First-principles data

According to GGA-PBEsol, Zr3HfSc (Cm) (biaxially strained by +1.6% in the (001) plane) has an average volume per atom of 22.5 Å³/atom.

According to LAK, AlFeMnMo (P4mm) (biaxially strained by +2.4% in the (100) plane) has an average volume per atom of 13.4 Å³/atom.

According to GAM, SnGaZn2Ba (Fmm2) has an average volume per atom of 25.8 Å³/atom.

At the PET-OMat-S (machine-learned potential) level, WSnCu6Se4S4 (Imm2) (biaxially strained by +2.4% in the (010) plane) shows an average volume per atom of 22.1 Å³/atom.

According to PET-OMAD-S (machine-learned potential), NbNi2Si2 (I4/mmm) has an average volume per atom of 12.7 Å³/atom.

According to MACE-MPA-0 (machine-learned potential), ordered K0.5Na0.25Li0.25CuSe (C2/m) has an average volume per atom of 21.9 Å³/atom.

At the PET-OMat-S (machine-learned potential) level, AuRbS (Cmcm) (remark: doubtful: it relaxed to a cell whose proportions differ from the given one's by over 8%) shows an average volume per atom of 32.8 Å³/atom. When AuRbS (Cmcm) is measured, the volume is 29.63 Å³/atom (diffraction).

At the r²SCAN+D3(BJ)-ATM level, BaSrCdAs2 (Cmc21) shows an average volume per atom of 30.1 Å³/atom.

According to r²SCAN0, Ag4TiGeS6 (P1) has an average volume per atom of 22.5 Å³/atom.

At the Stillinger-Weber (force field) level, HgCd4STe4 (R3m) (+1.6% biaxial strain in the (0001) plane) shows an average volume per atom of 32.6 Å³/atom.

At the OFR2 level, Cr2HfN (P4/nmm) shows an average volume per atom of 11.6 Å³/atom.

At the LDA level, Pb5Si2C (P3m1) shows an average volume per atom of 25.2 Å³/atom.

According to PET-OMat-S+D3(BJ) (machine-learned potential), BaCu2Te2 (I4/mmm) has an average volume per atom of 24.7 Å³/atom.

At the r²SCAN+D3(BJ)-ATM level, La5Ta2O12 (C2/m) shows an average volume per atom of 15.5 Å³/atom.

According to HSE, Sc6IrRuPt4 (C2/m) has an average volume per atom of 17.2 Å³/atom.

According to PBEsol+D3(BJ), ordered CuIn0.5Ga0.5S2 (I-42m) has an average volume per atom of 19.1 Å³/atom.